Crystal; Symmetry; Case; Functional; Remark; Result; measured
KBC; P63/mmc; -; DFT (PBEsol); without LO-TO splitting; highest zone-center phonon 957 cm⁻¹; -
Ga3PdSr2; P-6m2; -; DFT (r2SCAN); -; "resistivity from phonons at 300 K (in the basal plane) 23.57 μΩ cm; resistivity from phonons at 300 K (along c) 85.67 μΩ cm; electron-phonon coupling constant λ 0.546; electrons' mean free path at 300 K 4.642 nm"; -
FeB; Cmcm; -; PBEsol+DMFT; -; "largest lasting moment of a d shell in the paramagnet 0.982 μB; largest instantaneous moment of a d shell 1.924 μB; mass enhancement of the quasiparticles 2.746"; -
Ba2Mg3Al; R-3m; -; DFT (PBEsol); -; formation energy -0.1 eV per atom; -
Nb2AsP; Pmc21; -; hybrid DFT (HSE06); -; calculated band gap 0.0 eV; -
tetragonal yttrium dicarbide; -; -; DFT (r2SCAN); -; "density of states within about 0.2 eV of the Fermi level 0.246 states/eV per atom; mean Fermi velocity 9.535 10⁵ m/s"; -
MgSrBa2; F-43m; -; LAK; -; formation energy 0.0 eV per atom; -
HfCr2; Fd-3m; -; HISS; -; volume 14 Å³ per atom; -
MgCd2Se2Te; Cm; -; DFT (r2SCAN); -; volume 30 Å³ per atom; -
Ti3NbSb2P2; P3m1; -; PET-OMat-S (machine-learned potential); without LO-TO splitting; highest zone-center phonon 407 cm⁻¹; -
GeClI; Pnma; on the lattice of SnClI; GW (G₀W₀@r2SCAN); -; calculated band gap 3.4 eV; -
Sr4SeTeS2; Cmmm; -; DFT (r2SCAN); -; calculated band gap 2.4 eV; -
ordered BaSr0.5Ca3.5Cd; I4mm; -; DFT (PBEsol); -; bulk modulus 18 GPa; -
TiTlCsF6; P312; -; DFT (PBEsol); -; volume 22 Å³ per atom; -
CrBiF6; R-3; -; DFT (r2SCAN); doubtful: two programs disagree under PBEsol; volume 15 Å³ per atom; -
potassium hexafluorotantalate; R-3m; keeping the TlTaF6 lattice; G0W0+BSE; -; "binding energy of the lowest direct exciton 4.089 eV; energy of the lowest bright exciton 8.094 eV; refractive index at 589 nm with excitons 1.426"; -
TiSi3C4; P3m1; +0.8% strain applied along the [1-100] axis; M08-HX; -; calculated smallest direct gap 4.446 eV; -
GeSiC2; P-4m2; -1.2% biaxial strain in the (001) plane; PBEsol+D3(BJ); -; volume 11 Å³ per atom; -
Ba2Ga3Al; Cm; -; hybrid DFT (HSE06); doubtful: it includes the strain energy of another functional's geometry; formation energy -0.5 eV per atom; -
Nb3Zr4; I4/mmm; -; DFT (PBEsol); without LO-TO splitting; highest zone-center phonon 179 cm⁻¹; -
ordered PbS0.5Se0.25Te0.25; P4mm; -; DD-RSH-CAM; -; calculated smallest direct gap 0.738 eV; -
Ba2MnTeO6; Fm-3m; -; DFT (r2SCAN); not the ground state; formation energy -2.3 eV per atom; -
CdSiN2; R-3m; -; PET-OMAD-S (machine-learned potential); -; formation energy 0.4 eV per atom; -
Ta2CO; P4/mmm; keeping the Zr2CO lattice; DFT (PBEsol); -; lowest optical phonon at the zone centre (negative if imaginary) -204.8 cm⁻¹; -
Ta4V3; P6/mmm; -; hybrid DFT (HSE06); -; formation energy -0.1 eV per atom; -
BaCaAg4S4; C2/m; -; LDA (VWN); -; hole mass (harmonic mean over directions) 0.356 m_e; -
fluorite-type strontium fluoride; -; -; DFT (r2SCAN); -; lowest optical phonon at the zone centre (negative if imaginary) 224.6 cm⁻¹; -
Al2Se2S; Cm; -; r2SCAN+rVV10; -; hole mass (harmonic mean over directions) 0.900 m_e; -
In4Al2AsSb5; P3m1; -; hybrid DFT (HSE06); -; volume 32 Å³ per atom; -
Fe3Ge; Fm-3m; +2.4% [111] uniaxial strain, lateral dimensions fixed; hybrid DFT (HSE06); -; magnetic moment 2.1 μB per atom; unstrained Fe3Ge (Fm-3m): saturation moment per atom 1.323 μB (saturation magnetisation)
ordered GaP0.25As0.5Sb0.25; I-4; -3% strain applied along the [110] axis; DFT (PBEsol); -; calculated smallest direct gap 0.253 eV; -
Hf4CF3; Pm-3m; -; hybrid DFT (HSE06); -; volume 14 Å³ per atom; -